r2SCAN run on C in R-3m, sheet, 1 layer (remark: doubtful) finished: workfunction = 4.30 eV; vs measured: C (P63/mmc): work function 4.8 eV (film, 7 layers, Kelvin probe force microscopy in ultra-high vacuum)